Task: estimate the HSE result for 2H-GaSb.
Answer: calculated E_gap 0.6 eV
Measurements on GaSb (P63mc) find a band gap of 0.84 eV (nanostructure, monochromated valence EELS onset).